Crystal	Space group	System	observed	Functional	Remark	Result
tetragonal RbNaCdSnS4	I-4	-	-	MS0	-	mean atomic volume 27.9 A^3/atom
orthorhombic WMo2Si6	C222	-	-	PET-OMAD-S (machine-learned potential)	-	enthalpy of formation -0.52 eV/atom
BaGeO3	R-3	-	-	PET-MAD-S 1.6 (machine-learned potential)	-	mean atomic volume 14.1 A^3/atom
HgMn3S2Te2	R3m	-	-	r2SCAN+rVV10	not the ground state	enthalpy of formation -0.64 eV/atom
orthorhombic Nb2PtAl3	Cmmm	+2% biaxial strain in the (001) plane, other dimensions held	-	PET-OMAD-S (machine-learned potential)	-	E_strain 12.91 meV per atom; mean in-plane stress (negative in compression) 6.466 GPa
rhombohedral ordered PbS0.8Se0.2	R3m	on the lattice of Hg5S4Se	-	MACE-MPA-0 (machine-learned potential)	-	lowest optical phonon frequency at Γ (imaginary shown as negative) -42.14 cm^-1
CaCl2-type PtO2	-	-3% uniaxial strain along [001]	-	AM05	-	mean atomic volume 10.7 A^3/atom
MnAu2Ga	Fm-3m	-	-	PBEsol	-	lowest optical phonon frequency at Γ (imaginary shown as negative) 84.43 cm^-1
rhombohedral CdHgSeTe	R3m	+1% biaxial strain in the (0001) plane	-	r2SCAN	-	mean atomic volume 32.6 A^3/atom
LaLu3Co4Si4	I4mm	-	-	PET-OMat-S (machine-learned potential)	-	bulk elastic modulus 84 GPa
ZrTiBSe	P-6m2	-	-	BEEF-vdW	-	enthalpy of formation -0.96 eV/atom
cubic VIrSi	F-43m	-	-	HSE06	-	calculated smallest direct gap 2.037 eV; harmonic mean of the directional hole effective masses 0.736 m_0
tetragonal AgIn2AsSe2	I-4m2	-	-	PBEsol	doubtful	c-axis lattice thermal conductivity at 300 K 1.278 W/(m·K)
rhombohedral CaGe2Br6	R-3m	-	-	HSE06	-	calculated bandgap 2.93 eV
rhombohedral La2PbTiO6	R-3	-	-	MACE-MPA-0 (machine-learned potential)	-	Hill-averaged shear modulus GH 39.16 GPa; Hill-averaged Young's modulus 103.5 GPa; C11 216.8 GPa; C12 116.5 GPa; C13 44.47 GPa; C33 110.5 GPa
TaRhNiLi	I-4m2	on the lattice of TaRhNiCu	-	MACE-MPA-0 (machine-learned potential)	without LO-TO splitting	maximum zone-center phonon frequency (no LO-TO splitting) 485 cm^-1
Be2Pb2PAs3	C2	-	-	PBEsol	-	mean atomic volume 22.3 A^3/atom
tetragonal Nb2GaSb3	P-4m2	-	-	r2SCAN	-	density ρ 8.402 g/cc; mean nearest-neighbour distance 2.834 Å; cell length a 3.831 Å; c lattice constant 8.361 Å; average distance from the Nb site to its 9 nearest neighbors 2.907 Å
hexagonal TiO3	P6_322	on the lattice of IrO3	-	r2SCAN	-	mean density of states in a window of roughly ±0.2 eV centred on EF 0.183 states/eV per atom; spin polarization P close to the Fermi level -100 %
Cu2GeS2Te	Imm2	-	-	HSE06	-	electron effective mass m* 0.26 m_0
zinc-blende AlP	-	+1.5% biaxial strain in the (111) plane	unstrained AlP (F-43m): band gap = 2.5 eV	GLLB-SC	-	calculated bandgap 2.67 eV
rhombohedral In7P4Sb3	R3m	-	-	PBEsol	-	bulk elastic modulus 53 GPa
VCu3	Pm-3m	-	-	MACE-MPA-0 (machine-learned potential)	-	longitudinal sound speed in the polycrystalline material 4.797 km s⁻¹; transverse sound velocity vt of the polycrystalline aggregate 2.339 km s⁻¹; θD^el 334.8 K
tetragonal FePdNi	I4mm	-	-	HSE06	-	magnetic moment per atom 1.48 μB/atom